## RbMnVCl6 in P312, (11-20) surface, 6.3 Å film
r2SCAN results
net moment: 0.8 μB/atom

## Ni5Pt2(001) slab in #12, film thickness 11.3 Å
r2SCAN results
net moment: 0.7 μB/atom

## AlAuPr(010) slab in #62, film thickness 4.5 Å
PBEsol+SOC results
net moment: 0.9 μB/atom

## MnTaGe(10-10) slab in #189, film thickness 22.2 Å
r2SCAN results
net moment: 1.0 μB/atom

## Co3Fe2, film with its surfaces parallel to the (0001) planes, ~8 Å thick ({111} of the parent cubic lattice), outermost Co replaced by Ni
HSE06 results
net moment: 2.2 μB/atom

## Bi4UY3 in #221
PBEsol results
net moment: 0.4 μB/atom

## CoLaPO(100) slab in #129, film thickness 7.8 Å
HSE06 results
remark: doubtful: a missing or small moment may come from starting with too little spin, or none
net moment: 0.0 μB/atom

## Co8Sn in I4/mmm
LDA results
net moment: 1.4 μB/atom

## GdKS2(11-20) slab in #166, film thickness 8.1 Å
PBEsol results
net moment: 1.8 μB/atom

## MgSc2Co in P4/mmm, (110) surface, 6.6 Å film
WC results
net moment: 0.0 μB/atom

## CoFe6(0001) slab in #166, film thickness 11.3 Å
PBEsol results
net moment: 2.3 μB/atom

## MnSc2Ge2(100) slab in #127, film thickness 6.5 Å
r²SCAN+rVV10 results
remark: not the ground state
net moment: 0.8 μB/atom

## GaMnMoC(11-20) slab in #164, film thickness 4.4 Å
r²SCAN+rVV10 results
net moment: 0.7 μB/atom

## Mn3C2(0001) slab in #167, film thickness 8.8 Å
PBEsol results
net moment: 1.1 μB/atom

## L10 NiFe in #123
WC results
net moment: 1.6 μB/atom
experimental value: Fe0.5Ni0.5 (alloy, Fm-3m): saturation moment per atom = 1.69 μB (experimental value quoted from Swartzendruber et al.)

## PdV(100) slab in #129, film thickness 9.2 Å
PBEsol+SOC results
net moment: 0.3 μB/atom

## AlCrF6(11-20) slab in #148, film thickness 12.4 Å
HLE16 results
net moment: 0.4 μB/atom

## MnAsSe, film with its surfaces parallel to the (001) planes, film thickness ~8 Å, plane indexed on the ordered lattice
HISS results
net moment: 0.9 μB/atom

## Cu2Ag2TeO6(010) slab in #12, film thickness 13.2 Å
HSE06 results
remark: not the ground state
net moment: 0.2 μB/atom

## CoMn3Si(001) slab in #198, film thickness 11.9 Å
PBEsol results
remark: doubtful: the cells may be in different spin or electronic states, so their differences needn't come from the stated change
net moment: 0.5 μB/atom

## Ni8Al in I4/mmm, (001) surface, 3.5 Å film
HISS results
remark: doubtful: the cells may be in different spin or electronic states, so their differences needn't come from the stated change
net moment: 0.8 μB/atom

## Co3Ir2(110) slab in #139, film thickness 5.6 Å
HSE06 results
net moment: 1.5 μB/atom

## MnFe3Ni8 in Fmmm
r2SCAN results
net moment: 1.5 μB/atom

## FeMnTi2(110) slab in #225, film thickness 4.1 Å
BEEF-vdW results
remark: doubtful
net moment: 0.6 μB/atom